Simulation summary

ordered Ta<sub>1.5</sub>Nb<sub>0.5</sub>O<sub>5</sub> in Cm, #8 (+1.5% biaxial strain in the (100) plane) was studied in GGA-PBEsol (remark: doubtful), where its hole mass (harmonic mean over directions) equals 2.075 m_e.

CrSi<sub>2</sub> in P6<sub>4</sub>22, #181 (+2.4% uniaxial strain along [0001], other dimensions held) was studied in GW (G₀W₀@PBE), where its computed band gap equals 0.5 eV. In the lab, unstrained CrSi2 (hexagonal C40, P6222) shows a band gap of 0.4 eV (quoted from earlier experiments).

Within PBE+U, Zn<sub>8</sub>MnMgO<sub>10</sub> in P3m1, #156 is found to have a formation energy of -1.9 eV/atom.

Within GGA-PBEsol, rock-salt ScN in Fm-3m, #225 (at 10 GPa) is found to have a density of states within about 0.2 eV of the Fermi level of 0.035 states/eV per atom.

Within GFN1-xTB (tight binding), Ge<sub>2</sub>Si<sub>5</sub>C<sub>5</sub> in P3m1, #156 (remark: doubtful: it relaxed to a cell whose proportions differ from the given one's by over 8%; without LO-TO splitting) is found to have a highest zone-center phonon frequency of 994 cm-1.

VHgPb<sub>3</sub>P<sub>4</sub> in P-43m, #215 (at 6 GPa) was studied in GGA-PBEsol (remark: doubtful), where its density of states within about 0.2 eV of the Fermi level equals 0.486 states/eV per atom.

Within MACE-MPA-0 (machine-learned potential), InAlN2 in Cm is found to have a volume of 13 Å³/atom.

Within GGA-PBEsol, Al<sub>5</sub>BN<sub>3</sub>P<sub>3</sub> in Cm, #8 is found to have a formation energy of -0.5 eV/atom.

Within GGA-PBE, cubic SnTiO3 in Pm-3m is found to have a computed band gap of 1.0 eV. Experimentally, SnTiO3 (R-3) has a band gap of 1.82 eV (powder, diffuse reflectance).

ScCdGe in P63mc was studied in PET-OMAD-S (machine-learned potential), where its volume equals 19 Å³/atom.

Within rev-vdW-DF2, Y2AlBN4 in Cm is found to have a mean electron effective mass of 0.35 m_e.

Within HSE06@PBE, ordered Ge<sub>0.5</sub>Si<sub>2.5</sub>N<sub>4</sub> in I-4, #82 (+1% biaxial strain in the (110) plane) is found to have a computed smallest direct gap of 5.238 eV.